DFT results

compound; symmetry; case; functional; remark; result; expt.
Ge3Si11; R3m; +1% uniaxial strain along [0001], other dimensions held; Tersoff (force field); -; "energy relative to the unstrained cell 1.157 meV/atom; uniaxial stress, positive in tension 1.795 GPa"; -
PbCr2SnO6; P4mm; -; rev-vdW-DF2; -; "density of states within about 0.2 eV of the Fermi level 0.397 states/eV per atom; spin polarisation near the Fermi level 100 %; largest spin moment on one atom 2.060 μB"; -
cassiterite (tin dioxide); -; Pnnm before geometry optimization; rigid-ion Morse (force field); -; "elastic constant C44 125.5 GPa; energy relative to the rutile structure 0.000 meV/atom"; C44 103 GPa (single crystal, ultrasonic pulse superposition)
W₂MoSe₉; Cmmm; -; PBEsol; -; density of states within about 0.4 eV of the Fermi level 0.779 states/eV per atom; -
Sb₂AlNP₂; P3m1; -; PBEsol; -; "density of states within about 0.2 eV of the Fermi level 0.280 states/eV per atom; shear modulus (Hill average) 19.79 GPa; Young's modulus (Hill average) 53.70 GPa; elastic constant C11 115.1 GPa; elastic constant C12 73.12 GPa; elastic constant C13 27.82 GPa"; -
monoclinic CuF2; P21/c; -; PBE; not the ground state; net magnetic moment 0.3 μB per atom; -
ordered PbZr₀.₅Ti₀.₅O₃; P4/mmm; under 9 GPa pressure; r2SCAN; -; "lattice constant a 4.010 Å; lattice constant c 7.942 Å; density 8.445 g/cm³; mean distance to the nearest neighbour 2.119 Å; shortest distance from Pb to its first shell of neighbours 2.752 Å; longest distance from Pb to its first shell of neighbours 2.893 Å"; -
vanadium oxytrifluoride; P2₁/c; -; PBE+D3(BJ); -; hole mass (harmonic mean over directions) 6.512 m_e; -